| Crystal | Space group | System | Functional | Result | measured |
|---|---|---|---|---|---|
| tetragonal TaCsAs2 | No. 122 | - | DFT (LDA) | lowest ω_opt(Γ) (< 0 if imaginary) -27.86 1/cm | - |
| tetragonal Pt2ZrSr | No. 123 | - | PET-OMat-S (machine-learned potential) | lowest ω_opt(Γ) (< 0 if imaginary) 68.86 1/cm | - |
| WIrTiAl | F-43m | on the lattice of NbIrTiAl | DFT-HSE06 | lowest ω_opt(Γ) (< 0 if imaginary) 89.10 1/cm | - |
| monoclinic PtSnS2Se2 | No. 12 | under uniaxial strain of +1.6% in the [001] direction, other dimensions fixed | HSE06+D3(BJ) | lowest ω_opt(Γ) (< 0 if imaginary) 87.75 1/cm | - |
| tetragonal Al2GeS | No. 122 | - | PET-MAD-S 1.6 (machine-learned potential) | lowest ω_opt(Γ) (< 0 if imaginary) 93.62 1/cm | - |
| Sn3SiGe4 | R3m | - | DFT-r2SCAN | lowest ω_opt(Γ) (< 0 if imaginary) 35.37 1/cm | - |
| orthorhombic CuRb3I2 | No. 71 | (001) in-plane biaxial strain of +1.5% | DFT-r2SCAN | lowest ω_opt(Γ) (< 0 if imaginary) 35.81 1/cm | - |
| rhombohedral AlIn4PAs4 | No. 160 | - | PET-OMat-S (machine-learned potential) | lowest ω_opt(Γ) (< 0 if imaginary) 33.95 1/cm | - |
| monoclinic Hg2Cd4Se2TeS3 | No. 5 | at 2 GPa | Stillinger-Weber (force field) | lowest ω_opt(Γ) (< 0 if imaginary) 68.65 1/cm | - |
| V4Mo | R-3m | at 12 GPa | DFT-HSE06 | lowest ω_opt(Γ) (< 0 if imaginary) 212.2 1/cm | - |
| n = 3 Ruddlesden–Popper Ti3Sr4O10 | - | (001) in-plane biaxial strain of -1% | r2SCAN+D3(BJ) | lowest ω_opt(Γ) (< 0 if imaginary) 78.27 1/cm; average high-frequency dielectric constant 5.096; zero-frequency electronic refractive index (directional average) 2.257; birefringence n∥ − n⊥ relative to the optic axis -0.049 | unstrained Ti3Sr4O10 (I4/mmm): electronic permittivity = 4.7 (powder, infrared reflectivity fit) |
| rhombohedral CoLa6O12 | No. 148 | - | SevenNet-l3i5 (machine-learned potential) | lowest ω_opt(Γ) (< 0 if imaginary) -206.2 1/cm | - |